Computed values

Ag5InSr (I-4m2) was studied in GGA-PBEsol, where its bulk modulus equals 78 GPa.

AgAlMg2Se4 (I-42m) was studied in GGA-PBEsol, where its formation energy equals -0.90 eV per atom.

SO2 (P1) (at 1 GPa) was studied in HSE06+D3, where its calculated smallest direct gap equals 4.774 eV.

δ′-NNb (P6_3/mmc) (uniaxial [1-100] strain of -0.75%) was studied in DFT-LDA, where its density of states within about 0.2 eV of the Fermi level equals 0.209 states/eV per atom, its mean Fermi velocity equals 4.604 10⁵ m/s, its energy relative to the unstrained cell equals 0.883 meV/atom and its uniaxial stress, positive in tension equals -3.937 GPa.

Within GGA-PBEsol, C2HfNbTa (Imm2) ((001) in-plane biaxial strain of -2%) is found to have a density of states within about 0.2 eV of the Fermi level of 0.282 states/eV per atom, an energy relative to the unstrained cell of 19.16 meV/atom and a mean in-plane stress, positive in tension of -11.75 GPa.

Within HSE06+BSE, Ag2AlBO4 (I-4) is found to have a binding energy of the lowest direct exciton of 0.425 eV.

Within rVV10, Sn3Te8Zr (R-3m) is found to have a formation energy of -0.24 eV per atom.

LiSrP (P-6m2) was studied in SG4, where its volume equals 21.8 Å³ per atom.

AuNiPd4 (P4/mmm) was studied in EAM (force field), where its volume equals 14.6 Å³ per atom.

Ag2AlAsS4 (P1) was studied in GGA-PBEsol, where its volume equals 20.9 Å³ per atom.

HgMgZnS3 (Cm) was studied in RS-DDH, where its calculated band gap equals 2.19 eV.

Within DFT-LDA, Ge4S2SeTe (Cm) is found to have a calculated smallest direct gap of 0.320 eV.

Within rVV10, Bi3S4SbTe2 (Cm) is found to have a formation energy of -0.39 eV per atom.

Within r²SCAN+D3(BJ)-ATM, Br6K2LiSc (I4/m) is found to have a calculated band gap of 3.55 eV.

MgP2 (I4_122) was studied in GGA-PBEsol, where its hole mass (harmonic mean over directions) equals 0.304 m_e, its shear modulus (Hill average) equals 20.80 GPa, its Young's modulus (Hill average) equals 54.56 GPa, its elastic constant C11 equals 55.71 GPa and its elastic constant C12 equals 43.35 GPa.

Ir2RhTa (P4/mmm) was studied in SCAN (remark: doubtful: it includes the strain energy of another functional's geometry), where its formation energy equals -0.76 eV per atom.

Within GGA-PBEsol, CN2Ta3 (Ima2) is found to have a calculated band gap of 0.00 eV.

Within GGA-PBEsol, Ti2CuAs4 (P-4m2) is found to have an elastic constant C33 of 131.3 GPa, an elastic constant C44 of 58.17 GPa, a Poisson's ratio (Hill average) of 0.315, a longitudinal speed of sound in a polycrystal of 5.221 km/s, a transverse speed of sound in a polycrystal of 2.714 km/s and an elastic Debye temperature of 355.9 K.

Hg3SSe2 (Cc) was studied in DFT-LDA, where its volume equals 27.0 Å³ per atom.

Within r²SCAN, Al3Ni2 (I4/mmm) (remark: without LO-TO splitting) is found to have a highest zone-center phonon of 389 cm⁻¹.

Within AM05, Al5P3BiSb (R3m) (+3.6% shear strain between [1-100] and [0001]) is found to have a calculated band gap of 0.00 eV.

B2O3S3SrZr (P1) was studied in PBE0-1/3, where its elastic Debye temperature equals 392.4 K.

Within LMBJ, Ba2MgS3 (P-3m1) is found to have a hole mass (harmonic mean over directions) of 0.759 m_e.

AsAuCa (P-62m) was studied in HSE (remark: doubtful: it includes the strain energy of another functional's geometry), where its formation energy equals -0.89 eV per atom.

IrTi (Cmcm) was studied in HSE, where its calculated band gap equals 0.00 eV. As measured, IrTi (phase not stated) has a band gap of 0 eV (a metal, no gap).

Within PET-MAD-S 1.6 (machine-learned potential), CuNb2 (P2_1/m) is found to have a volume of 15.9 Å³ per atom.

Within optB88-vdW, Pt2Al3 (R-3m) (remark: doubtful: it includes the strain energy of another functional's geometry) is found to have a formation energy of -0.65 eV per atom. Experiment gives Pt2Al3 (P-3m1) a formation enthalpy of -475 kJ/mol (quoted from the de Boer and Pretorius compilations).

Within MS1, Al2Mg2O5 (Ima2) is found to have a volume of 9.7 Å³ per atom.

Within GGA-PBEsol, ordered Mg1.5Cd0.5Cu (P4/mmm) is found to have a phonon-limited resistivity at 300 K of 4.8 μΩ cm.

CN3Ti3V (R3m) was studied in DFT-LDA (remark: doubtful: it includes the strain energy of another functional's geometry), where its formation energy equals -1.74 eV per atom.

Within r²SCAN, CsTl2NbSe4 (I-42m) is found to have a density of 5.686 g/cm³, a mean distance to the nearest neighbour of 2.767 Å, a lattice constant a of 7.971 Å, a lattice constant c of 8.737 Å and a mean distance from the Cs site to its 14 nearest neighbours of 3.907 Å.

Cs2S8Zn3Zr2 (P-1) was studied in DD-PBE0, where its calculated band gap equals 3.29 eV.